cubic cobalt diselenide (Pa-3)
functional: HSE06+D3
remark: D3 may have made this false
theoretical band gap E<sub>g</sub>: 0.00 eV
experiment: band gap 0 eV (pyrite, a metal, no gap)

tetraberyllium boride (P4/nmm)
functional: B3LYP
lattice parameter a: 3.342 angstrom
lattice parameter c: 6.998 angstrom
experiment: a = 3.38, c = 7.06 Å (295 K)

calcium magnesium metasilicate diopside
functional: LAK
K<sub>0</sub>: 121 GPa
experiment: bulk modulus 111.2 GPa (diopside, adiabatic)

LiNO3 (R-3c)
functional: HSEsol
theoretical smallest direct gap: 5.68 eV

hcp lutetium
functional: vdW-DF2
second-order elastic constant C<sub>33</sub>: 91.4 GPa
second-order elastic constant C<sub>44</sub>: 28.5 GPa
second-order elastic constant C<sub>66</sub>: 29.1 GPa
experiment: C33 80.9 GPa (295 K, measured values compiled by Hearmon), C44 26.8 GPa (single crystal), C66 28.03 GPa (hcp, single crystal, 198 K)

Cs<sub>2</sub>Sb (Pnma)
functional: optB86b-vdW
volume: 46.6 Å^3/atom
experiment: volume 46.27 Å³/atom (diffraction)

jeppeite (potassium hexatitanate) (C2/m)
functional: LDA
theoretical smallest direct gap: 3.06 eV
experiment: band gap 3.5 eV (powder)

cesium metavanadate (Pbcm)
functional: rev-vdW-DF2
lattice parameter a: 5.429 angstrom
length of lattice vector b: 12.173 angstrom
lattice parameter c: 5.802 angstrom
experiment: a = 5.393, b = 12.249, c = 5.786 Å (diffraction, on the paper's own axes)

SrGeO3 (Pm-3m)
functional: revPBE
volume: 11.7 Å^3/atom
experiment: SrGeO3 (C2/c): volume 15.91 Å³/atom (293 K, diffraction)

Y-124 (Y-124)
functional: r²SCAN0
K<sub>0</sub>: 123 GPa
experiment: bulk modulus 112 GPa (124, 301 K, high-pressure x-ray diffraction)

gold(III) chloride (P2<sub>1</sub>/c)
functional: r²SCAN0
lattice parameter a: 6.779 angstrom
length of lattice vector b: 11.140 angstrom
lattice parameter c: 6.589 angstrom
angle between the a and c axes: 113.98 deg
experiment: a = 6.57, b = 11.04, c = 6.44 Å (X-ray cell quoted from Acta Cryst. 11, on the paper's own axes)

marcasite-type osmium diantimonide
functional: revPBE+D3
theoretical band gap E<sub>g</sub>: 0.38 eV
experiment: band gap 0.2 eV